Task: estimate the DFT-LDA result for the (10-11) surface of α-Ti [P63/mmc] (6.6 Å film).
Answer: calculated electronic band gap 0.00 eV
As measured, bulk Ti (P63/mmc) has a band gap of 0 eV (a metal, no gap).

Task: estimate the DD-PBE0 result for Ag1 Fr2 Na1 S2 [C2/m].
Answer: calculated electronic band gap 3.06 eV

Q: What does HSE give for L12 YbPd₃?
A: The calculated electronic band gap is 0.00 eV.

Task: estimate the TASK result for Se3 Te1 Zn4 [I4mm].
Answer: calculated electronic band gap 2.52 eV

Q: What does HSE12s give for a (010)-oriented surface of Bi2 Fe1 O6 Sn1 [P2₁/c] (9.0 Å film)?
A: The calculated electronic band gap is 3.27 eV.

Task: estimate the HSE06+D3 result for an isolated sheet of Ag2 Cl6 Hf1 [P3̄1m] (4 layers).
Answer: calculated electronic band gap 4.06 eV

Q: What does GGA-PBEsol give for CaAg3Ga3 [P21/m]?
A: The calculated electronic band gap is 0.00 eV.

Task: estimate the HISS result for iridium diphosphide [P2₁/c].
Answer: calculated electronic band gap 1.41 eV
Experimentally, it has an optical gap of 1.1 eV (300 K, direct).

Q: What does HSE give for a (110)-oriented surface of Cu4 Mo1 Pt5 [P4/mmm] (7.8 Å film)?
A: The calculated electronic band gap is 0.00 eV.

Task: estimate the HSE result for Ca2LaNbO6 [C2/m].
Answer: calculated electronic band gap 4.54 eV

Task: estimate the r2SCAN+rVV10 result for Ge2 Sb1 Se2 Te1 [Pm].
Answer: calculated electronic band gap 0.00 eV

Q: What does evGW@r2SCAN give for Bi1 Ca1 K1 O5 Sr1 [Imm2]?
A: The calculated electronic band gap is 3.95 eV.

Q: What does HSEsol give for a (100)-oriented surface of Ir2 Mg1 Nb2 [P4/mbm] (11.5 Å film)?
A: The calculated electronic band gap is 0.00 eV.

Task: estimate the HSE result for a slab model of the (100) surface of Co2 Ni1 W1 (about 9 Å thick ({110} on the underlying tetragonal axes), with Pt for the outermost Co).
Answer: calculated electronic band gap 0.00 eV

Task: estimate the PBEsol+DMFT result for a (101)-oriented surface of Br4 Cl2 Mn1 Tl2 [I4/mmm] (5.7 Å film).
Answer: calculated electronic band gap 1.21 eV

Q: What does AM05+U give for triuranium octoxide [P3̄1m] (remark: doubtful)?
A: The calculated electronic band gap is 0.00 eV.
Experiment gives U3O8 (Amm2) a band gap of 1.89 eV (film, UV-vis spectroscopy).

Task: estimate the HSE result for a (112̄0)-oriented surface of Al2 N2 Ti3 V1 [P3m1] (5.9 Å film).
Answer: calculated electronic band gap 0.00 eV

Task: estimate the LC-ωPBE result for wurtz-stannite Ag₂CdSnS₄.
Answer: calculated electronic band gap 6.42 eV

Q: What does MS-PBEl give for Al2 Nb1 [P2/m]?
A: The calculated electronic band gap is 0.00 eV.

Q: What does HSE give for a (0001)-oriented surface of Ni2 Rh1 Sc4 [R3̄m] (21.6 Å film)?
A: The calculated electronic band gap is 0.00 eV.

Q: What does GGA-PBEsol give for Al2 Ga1 P2 Sb1 [I4̄m2]?
A: The calculated electronic band gap is 0.92 eV.

Task: estimate the HSE result for a (100)-oriented surface of Al5 Au1 Pt1 Sr1 [Imm2] (4.1 Å film).
Answer: calculated electronic band gap 0.00 eV

Task: estimate the HSE result for a (110)-oriented surface of Co1 Cu2 Sc3 [P4/mmm] (8.9 Å film).
Answer: calculated electronic band gap 0.00 eV

Q: What does r²SCAN give for Cl4 H2 Li1 Rb1 [I222]?
A: The calculated electronic band gap is 6.04 eV.